DFT results

Formula  Space group  Case  Functional  Calculated minimum vertical band gap [eV]  experimental value
wurtzite ZnTe  P63mc  (10-10) surface, 3.7 Å film  HSE06@PBE  3.075  ZnTe (P63mc): band gap 2.3 eV (nanostructure, micro-photoluminescence of single nanowires at room temperature)
KCl  -  (110) film, about 11 Å thick, with Rb for the outermost K  DFT (r2SCAN)  5.055  -
SnSSe  P21/m  sheet, 2 layers  hybrid DFT (HSE06)  1.611  -
SnBiSbSe4  R3m  -  PBE0  0.940  -
PbO (plumbous oxide)  Pmn21  -  GLLB-SC  3.417  PbO (P4/nmm): smallest direct gap 2.84 eV (300 K, optical absorption)
(11-20) ordered Cd0.5Hg0.5S0.5Te0.5 surface  P3m1  4.4 Å thick  hybrid DFT (HSE06)  2.672  -
HgGeNAs  P3m1  (11-20) surface, 3.9 Å film  TPSS  1.782  -
(11-20) ordered In0.2Ga0.4Al0.4As surface  R3m  6.1 Å thick  DFT (PBE)  0.476  -
Ga5P2As3  Imm2  (100) surface, 7.9 Å film  HSE06@PBE  1.692  bulk GaAs0.6P0.4 (alloy, F-43m): band gap 1.91 eV (300 K)
In2O3 (diindium trioxide)  Pbcn  -  HSE06@PBE  2.224  In2O3 (Ia-3): optical gap 3.75 eV (direct, undoped)
InGaAlP3  Imm2  -  DFT (r2SCAN)  1.865  -
GeSe2 (germanium(IV) selenide)  I-42d  (110) surface, 12.9 Å thick  HSEsol  2.341  bulk GeSe2 (P21/c): band gap 2.5 eV (crystalline)
(010) AlGa2P3 surface  Imm2  5.8 Å thick  DFT-LDA  0.634  -
ZrS2 (zirconium disulphide)  P-3m1  sheet, 5 monolayers  PBE+D3(BJ)  1.523  -
ordered W0.5Mo0.5Se2  Pmmn  sheet, 1-layer  GLLB-SC  2.120  bulk W0.5Mo0.5Se2 (alloy, P63/mmc): smallest direct gap 1.6 eV (80 K, reflectance)
Al2InP3  Imm2  -  HSE06@PBE  2.345  -
(001) diamond cubic elemental silicon surface  -  5.4-Å-thick slab passivated with hydrogen  DFT (r2SCAN)  2.283  bulk Si (Fd-3m): smallest direct gap 3.4 eV (300 K)
Pb3STe2  P-3m1  (10-10) surface, 15.6 Å film  DFT (PBE)  0.554  -
(110) N2ScY surface  P4/mmm  7.1 Å thick  r²SCAN+rVV10  0.538  -
(100) ordered Zr0.5Hf0.5O2 surface  I-4m2  6.0 Å thick  HSE06@PBE  5.810  -
ordered Sb2S0.5Se0.5Te2  Cm  sheet, 2 monolayers  PBE0@PBE  1.177  -
ordered Si0.5Ge0.5O2  C2221  -  DFT (PBEsol)  4.152  -
InGa4AlN6  Cm  (010) surface, 14.7 Å film  DFT-LDA  1.816  -
bronze-phase titanium(IV) oxide  -  -  HSEsol  4.563  TiO2 (anatase, I41/amd): smallest direct gap 3.98 eV (experiment quoted from earlier work)